Simulation summary

AgTlTe (P4/nmm, #129) | optB86b-vdW (remark: doubtful: it includes the strain energy of another functional's geometry) | formation energy -0.2 eV/atom; vs measured: AgTlTe (Pnma): formation enthalpy -63.59 kJ/mol, or -0.2197 eV/atom (298 K, EMF)
WMoRu$_{3}$Rh$_{3}$ (Amm2, #38) | r2SCAN | formation energy -0.2 eV/atom
CaPdAl (P4/nmm, #129) | r2SCAN+SOC | formation energy -0.7 eV/atom
Ba2La4SO7 (R3m) | r2SCAN+D4 (remark: doubtful: it includes the strain energy of another functional's geometry) | formation energy -3.3 eV/atom
MgZn$_{3}$CdTe$_{5}$ (P1, #1) | PBEsol | formation energy -0.5 eV/atom
Zn$_{2}$HfO$_{4}$ (Pbam, #55) | MS1 (remark: doubtful: it includes the strain energy of another functional's geometry) | formation energy -2.3 eV/atom
Cs2BaPtO4 (I-4m2) | OFR2 | formation energy -1.4 eV/atom
Cd2Zn4S5Se (R3m) | LDA | formation energy -0.8 eV/atom
Cd$_{4}$MgTe$_{5}$ (I$\bar{4}$m2, #119) | LDA | formation energy -0.5 eV/atom
Sc$_{3}$PdAg$_{2}$ (P4/mmm, #123) | r2SCAN+D3(BJ)-ATM | formation energy -0.5 eV/atom
Ti6AgGe (P-6m2) | LDA+SOC (remark: doubtful: it includes the strain energy of another functional's geometry) | formation energy -0.2 eV/atom
Nb$_{2}$TaRh (P4/mmm, #123) | r2SCAN | formation energy -0.2 eV/atom
Ba$_{2}$HfS$_{2}$Te$_{2}$ (I4/mmm, #139) | PET-OMat-S (machine-learned potential) | formation energy -1.7 eV/atom
sodium tetraiodoindate (NaInI$_{4}$) (I$\bar{4}$, #82) | r2SCAN | formation energy -1.1 eV/atom
SnSiO$_{4}$ (P6$_{3}$, #173) | LDA (remark: doubtful: it includes the strain energy of another functional's geometry) | formation energy -2.3 eV/atom
CdZn$_{3}$Te$_{2}$S$_{2}$ (Amm2, #38) | PET-MAD-S 1.6 (machine-learned potential) | formation energy -0.7 eV/atom